TiRu in R-3m / DFT-PBEsol / formation enthalpy -0.31 eV per atom [measured: TiRu (Pm-3m): formation enthalpy = -154 kJ/mol (calorimetry)]
InBN₂ in P3m1 / SevenNet-0 (machine-learned potential) / formation enthalpy 0.12 eV per atom
HgAg₆Cl₈ in Fm3̄m / DFT-PBEsol / formation enthalpy -0.46 eV per atom
GeSn2ZnO4 in P4/nmm / rVV10 / formation enthalpy -1.30 eV per atom
Hf₂VC₃ in P2₁/m / PET-OMat-S (machine-learned potential) / formation enthalpy -0.75 eV per atom
HfSnO₄ in I4₁/a / rSCAN (remark: doubtful: it includes the strain energy of another functional's geometry) / formation enthalpy -2.83 eV per atom
Ag₂PdAl in F4̄3m / DFT-PBEsol / formation enthalpy -0.30 eV per atom
Sn2CGe in R3m / DFT-PBEsol / formation enthalpy 0.34 eV per atom
CrNbS4 in Cmmm / DFT (r2SCAN) (remark: doubtful: it includes the strain energy of another functional's geometry) / formation enthalpy -0.86 eV per atom
Sr2SnZrO6 in Fm-3m / DFT (r2SCAN) / formation enthalpy -3.06 eV per atom
MgZnO₂ in P6̄m2 / MACE-MPA-0+D3(BJ) (machine-learned potential) / formation enthalpy -2.20 eV per atom
Hg₂SSe in P4̄m2 / PET-OMAD-S (machine-learned potential) / formation enthalpy -0.19 eV per atom
NbMo2CN2 in P-6m2 / DFT-PBEsol / formation enthalpy -0.77 eV per atom
GeSSe in I2₁2₁2₁ / DFT-PBE / formation enthalpy -0.28 eV per atom
Y3Fe4Zn4 in I-43m / DFT-PBE / formation enthalpy -0.09 eV per atom
Na2Cl3 in R-3c / revPBE (remark: doubtful: it includes the strain energy of another functional's geometry) / formation enthalpy -1.24 eV per atom
rock-salt tantalum carbide / DFT (r2SCAN) / formation enthalpy -0.73 eV per atom [measured: formation enthalpy = -140 kJ/mol, or -0.74 eV/atom (NaCl-type)]
Ga5SbN4As2 in P3m1 / TPSS (remark: doubtful: it includes the strain energy of another functional's geometry) / formation enthalpy -0.15 eV per atom
Zn₇S₂Se₅ in R3m / PBE+D3(BJ) (remark: doubtful: it includes the strain energy of another functional's geometry) / formation enthalpy -0.70 eV per atom
Ti2PtNiSi4 in Pm / DFT (LDA) / formation enthalpy -0.59 eV per atom
Ta₂WC₃ in P3̄m1 / DFT (LDA) (remark: doubtful: it includes the strain energy of another functional's geometry) / formation enthalpy -0.39 eV per atom
zinc-blende magnesium selenide in F4̄3m / PET-OMAD-S+D3(BJ) (machine-learned potential) / formation enthalpy -1.17 eV per atom [measured: MgSe (phase not stated): formation enthalpy = -65.2 kcal/mol, or -1.41 eV/atom (298 K)]
YAlN2 in P4/mmm / PET-MAD-S 1.6+D3(BJ) (machine-learned potential) / formation enthalpy -1.31 eV per atom
RuNi₃Ge₄ in Pm / DFT (LDA) (remark: doubtful: it includes the strain energy of another functional's geometry) / formation enthalpy -0.35 eV per atom